Calculated properties

[r²SCAN] ordered Sn₁.₅Ge₃.₅C (Cm): density of states within about 0.4 eV of the Fermi energy = 0.145 states/eV per atom
[GGA-PBEsol] PdAuSnSb (P3m1): θD from the mean sound velocity = 203.9 K
[r²SCAN] MgTaRh₂ (I4/mmm), neutral Vac_Mg defect, 32-atom supercell, elemental reference states: ΔEf = 1.98 eV
[LDA] ordered HfSe₁.₅Te₀.₅ (P2/m): calculated E_gap (HOMO-LUMO) = 0.000 eV
[PET-OMat-S (machine-learned potential)] YbMn₂Ge₂ (I4/mmm), (100)-oriented surface, thickness t = 5.8 Å: surface energy γ = 1.65 J/m²
[rVV10] Sc₂Sb₂Se₃Te₃ (Cm): minimum optical phonon frequency ω_min at the Γ point (imaginary modes negative) = 43.14 cm^-1
[r2SCAN+SOC] HfTiV2N4 (R3m), (11-20) surface, 7.5 Å film: density of states within about 0.2 eV of the Fermi energy = 0.487 states/eV per atom
[r²SCAN] CaGaI₃ (C2/m), (110)-oriented surface, thickness t = 6.5 Å: surface energy γ = 0.16 J/m²
[HSE03] TaWN₂ (P3m1): density of states within about 0.2 eV of the Fermi energy = 0.494 states/eV per atom
[PBEsol+DMFT] MnFeBr₄ (R3̄m): highest long-lived on-site d-electron moment in the paramagnetic (PM) phase = 4.862 μB, max. instantaneous d moment = 4.875 μB
[r²SCAN] Ca₂Au₃Zn₄Sn (C222), Pd_Au defect (8-fold site), substitution level 1/9: density of states within about 0.4 eV of the Fermi energy = 0.386 states/eV per atom
[HSE06+D3(BJ)] MgCdSn₄O₆ (Cm), neutral Vac_Sn defect (site 4 of 4), 36-atom supercell, elemental reference states (remark: doubtful: it includes the strain energy of another functional's geometry): ΔEf = 2.34 eV
[AM05] AlB2-type chromium diboride: density of states within about 0.4 eV of the Fermi energy = 0.748 states/eV per atom, electron spin polarization in an energy window around EF = 43.47 %, maximum local spin moment = 1.109 μB [experimental value: ordered moment 0.5 μB (hexagonal C32 (AlB2-type), single crystal, for Cr, neutron scattering)]
[r²SCAN] hematite (ferric oxide): maximum local spin moment = 4.074 μB [experimental value: ordered moment 4.9 μB (α, for Fe, 4.2 K)]
[r2SCAN+SOC] WTiSn₂S₈ (C2/m), neutral Hᵢ defect, simulation box of 24 atoms: density of states within about 0.4 eV of the Fermi energy = 0.351 states/eV per atom
[HISS] vanadium oxytrifluoride, two-dimensional crystal: valence band maximum below the vacuum level = 12.16 eV
[HSE] TaW₂Mo (Fm3̄m), (110)-oriented surface, thickness t = 9.0 Å: calculated energy band gap = 0.00 eV
[r2SCAN+D4+SOC] B₇P₃As₂Sb₂ (R3m), Te_Sb defect (site 2 of 2), substitution level 1/8: calculated largest energy gap near the Fermi level = 0.481 eV, calculated E_gap (HOMO-LUMO) = 0.000 eV
[HSE] Ga₂Al (P4/mmm): density of states within about 0.4 eV of the Fermi energy = 0.340 states/eV per atom
[GGA-PBEsol] CoGaB2O6 (R-3): a = 4.513 Å, c lattice constant = 13.91 Å
[HSEsol] Y2PtZn3 (Pmm2), In substituting for Zn (next to 2 Pt and 1 Zn), 1 in 24: density of states within about 0.4 eV of the Fermi energy = 0.519 states/eV per atom
[optB88-vdW] Na2PdSe2 (Cmc21): calculated direct band gap = 1.161 eV
[r2SCAN+rVV10+SOC] Ag₂CdSiS₂Se₂ (Fmm2): calculated largest energy gap near the Fermi level = 0.895 eV, calculated E_gap (HOMO-LUMO) = 0.895 eV
[r²SCAN] HgZn2Se2Te (P3m1), neutral Te vacancy, 24-atom cell: average outward displacement of the defect's nearest neighbors = -0.417 Å, largest displacement of a host atom = 2.744 Å